DFT results

We ran r2SCAN+rVV10 on KCuScSe₃ (space group Cmcm) and found that its density is 4.49 g cm⁻³, its cohesive energy Ec is 4.19 eV per atom and its density of states at the Fermi energy is 0.624 per eV per atom. When KAcFe₂O₆ (space group Fm3̄m) is calculated with r2SCAN+U, the mean atomic volume is 11.7 A^3/atom. We ran r2SCAN meta-GGA on NbMnP (space group Pnma) and found that its bulk modulus B is 183 GPa. When Ni₂(AsO₄)Cl (space group I4₁/amd) is calculated with r2SCAN+U, the calculated minimum direct energy gap is 3.17 eV. We ran HSEsol on Tl₂TeI₂Br₄ (space group I4/m) and found that its calculated Eg is 2.29 eV. We ran r2SCAN meta-GGA on CaLuMn₄Si₄ (space group P4/mmm) and found that its mean atomic volume is 16.7 A^3/atom. We ran r2SCAN meta-GGA on defect pyrochlore potassium metatantalate and found that its density is 6.02 g cm⁻³, its E_compound − E_competing phases is 47 meV/atom and its cohesive energy Ec is 6.35 eV per atom. In experiments on KTaO3 (perovskite type, Pm-3m), the density is 7.013 g/cm³ (X-ray cell volume). We ran r2SCAN meta-GGA on PdGa (space group Pm3̄m) and found that its mean atomic volume is 14.6 A^3/atom. As measured, PdGa (P213) has a volume of 14.68 Å³/atom (295 K, diffraction).